{"formula": "ZrSSe", "case": "sheet", "xc": "PW91", "theoretical band gap [eV]": 0.65}
{"formula": "orthorhombic indium monotelluride", "sg": "Pnnm", "xc": "MACE-MPA-0 (machine-learned potential)", "heat of formation [eV/atom]": -0.29, "experiment": "InTe (I4/mcm): formation enthalpy -71.2 kJ/mol (298.15 K, direct synthesis in a calorimetric bomb)"}
{"formula": "L10 NiFe", "sg": "P4/mmm", "case": "(110) surface, 8.7 Å film", "xc": "RPBE", "density of states N(E) averaged over approximately E_F ± 0.2 eV [states/eV per atom]": 0.841, "spin polarization P close to the Fermi level [%]": -60.90, "largest atomic spin magnetic moment [Bohr magnetons]": 2.922}
{"formula": "monoclinic HfNbN2", "sg": "C2/m", "xc": "PW91", "theoretical band gap [eV]": 0.00}
{"formula": "hexagonal TiSiC2", "sg": "P6_3mc", "case": "neutral Si antisite on the C site (next to 3 Si and 1 Ti), 32-atom simulation cell", "xc": "GLLB-SC", "theoretical largest energy gap near the Fermi level [eV]": 0.742, "theoretical E_gap (HOMO-LUMO) [eV]": 0.742}
{"formula": "rhombohedral Hg3Zn2SeTe4", "sg": "R3m", "xc": "Stillinger-Weber (force field)", "incompressibility [GPa]": 48}
{"formula": "cubic rubidium tetrahydroborate(001) slab", "sg": "F-43m", "case": "10.4 Å slab", "xc": "DFT (PBEsol)", "electron affinity (EA) [eV]": 0.65}
{"formula": "1T-vanadium ditelluride", "sg": "P-3m1", "case": "sheet, 1L nanosheet", "xc": "vdW-DF-C09", "net magnetic moment μ [Bohr magnetons per atom]": 0.32}
{"formula": "orthorhombic WMoN2", "sg": "Pmm2", "case": "neutral N vacancy (next to 2 Mo and 4 W), 32-atom simulation cell", "xc": "DFT (LDA)", "mean outward relaxation of the nearest neighbours around the defect [Å]": -0.020, "maximum host-atom displacement Δr_max [Å]": 0.053}
{"formula": "rhombohedral TiNbCN", "sg": "R3m", "case": "neutral C vacancy, 28-atom simulation cell", "xc": "DFT (PBEsol)", "density of states N(E) averaged over approximately E_F ± 0.4 eV [states/eV per atom]": 0.380}
{"formula": "tetragonal In2GaAlN4", "sg": "I-4", "case": "neutral native Ga interstitial, 32-atom host supercell, chemical potentials taken from the elemental phases", "xc": "PET-OMat-S (machine-learned potential)", "formation energy [eV]": 6.14}
{"formula": "AlCu", "sg": "P4/mmm", "xc": "revPBE+D3(BJ)", "mean atomic volume [Å³ per atom]": 12.6, "experiment": "AlCu (C2/m): volume 14.03 Å³/atom (diffraction)"}
{"formula": "CsSrCl3", "sg": "Cmcm", "case": "(110) surface, 8.3 Å film", "xc": "PBE+D3", "remark": "doubtful: it includes the strain energy of another functional's geometry", "γ_surf [J/m^2]": 0.40}
{"formula": "wurtzite H4NF(10-10) slab", "case": "11.3 Å slab", "xc": "HSEsol", "theoretical band gap [eV]": 7.43}
{"formula": "orthorhombic TiMoAl4", "sg": "Amm2", "case": "W-for-Ti substitution, 25% W-doped, at a (010) biaxial strain of -1% (ordered structure's axes)", "xc": "DFT (PBEsol)", "length of lattice vector a [Å]": 3.913, "lattice parameter b [Å]": 3.881, "lattice parameter c [Å]": 11.88, "⟨d_NN⟩ (dopant site, 12-fold coordination) [Å]": 2.795, "per-atom volume change ΔV/V_0 [%]": -0.068}
{"formula": "cubic Mo6PtAl", "sg": "Pm-3", "xc": "DFT (PBEsol)", "density of states N(E) averaged over approximately E_F ± 0.4 eV [states/eV per atom]": 0.653}
{"formula": "trigonal Ge4Si3C", "sg": "P3m1", "case": "neutral Ge antisite on the Si site (site 3 of 3), 32-atom simulation cell", "xc": "GFN1-xTB (tight binding)", "density of states N(E) averaged over approximately E_F ± 0.4 eV [states/eV per atom]": 0.160}
{"formula": "Hf2ZrCN2", "sg": "Imm2", "case": "(010) surface, 6.9 Å film", "xc": "WC", "workfunction [eV]": 2.50}
{"formula": "monoclinic Zr2Sn2S5Se3", "sg": "Cm", "case": "neutral S vacancy (site 3 of 3), 24-atom host supercell, chemical potentials taken from the elemental phases", "xc": "SCAN", "remark": "doubtful: it includes the strain energy of another functional's geometry", "formation energy [eV]": 1.52}
{"formula": "CsKPt4Se6", "sg": "R3m", "xc": "hybrid DFT (HSE06)", "remark": "doubtful: it includes the strain energy of another functional's geometry", "mixing energy relative to CsPt2Se3 and KPt2Se3 in the R-3m structure [meV atom⁻¹]": 5.795}
{"formula": "rhombohedral Bi2Te3", "sg": "R-3m", "case": "sheet, 1 layer", "xc": "DFT (LDA)", "E_vac − E_VBM [eV]": 5.42, "experiment": "Bi2Te3 (R-3m): ionisation energy 5.3 eV (photoemission threshold)"}
{"formula": "Na2TaNbS6", "sg": "R3", "xc": "DFT (PBE)", "electron effective mass [m_e]": 0.52}
{"formula": "cubic PdSbTe(001) slab", "sg": "P2_13", "case": "6.6 Å slab", "xc": "DFT (PBE)", "remark": "doubtful: the gap is so narrow that the bands may be crossed or inverted", "theoretical E_g (direct) [eV]": 0.096}
{"formula": "GaB2P3", "sg": "P21", "case": "Sn substituting for Ga, 1 in 4", "xc": "DFT (PBE)", "theoretical E_gap (HOMO-LUMO) [eV]": 0.000}